crystal, space group, system, observed, functional, result
orthorhombic Nb5Ir, Cmmm, pressure: 12 GPa, -, r²SCAN, maximum distance from Nb to its first-shell neighbors 2.793 Å; change in cell volume -4.966 %
CdCoAl4O8, F-43m, -, -, r2SCAN+rVV10, magnetic moment per atom 0.21 μB per atom
hexagonal BaRhO3, P63/mmc, -, -, GGA-PBEsol, volume per atom 13.9 Å^3/atom
PtMn, P4/mmm, -, volume = 14.66 Å³/atom (diffraction), MS2, volume per atom 14.2 Å^3/atom